Formula	Space group	System	Functional	Cell volume per atom [Å3/atom]	experiment
ordered Rb₂Zn₀.₅Cd₀.₅Si₀.₅Sn₀.₅	No. 8	-	HSE	39.1	-
O₂SbSc₂	No. 139	-	GGA-PBEsol	16.2	-
Mg₄NiPtS₈	No. 12	+0.8% axial strain in the [100] direction	r²SCAN	19.4	-
CuInNi₄	No. 187	-	SevenNet-l3i5 (machine-learned potential)	12.4	-
ZnSn3O4	P4mm	-	r²SCAN+rVV10	17.0	-
Ge₂LaPd₂Zr	No. 164	-	r²SCAN	20.2	-
Ir₃Zn₄	No. 166	-	HSE	15.0	-
ordered In₀.₂₅Al₀.₇₅P₀.₇₅Sb₀.₂₅	No. 25	+2% axial strain in the [001] direction	rSCAN	23.9	-
Cr3Si-type Mo₃Si	-	ε_biax = +1.5% in the (001) plane	PET-OMAD-S (machine-learned potential)	14.7	unstrained Mo3Si (Pm-3n): volume = 14.58 Å³/atom (diffraction)
CaFeIrGe2	F222	F222 order	PET-OMat-S (machine-learned potential)	17.6	-
CdPb₃Se₄	No. 38	pressure: 4 GPa	rev-vdW-DF2	25.3	-
ordered Hg₀.₂₅Zn₀.₇₅S₀.₂₅Se₀.₇₅	No. 8	ε_biax = -1.2% in the (001) plane	Stillinger-Weber (force field)	23.0	-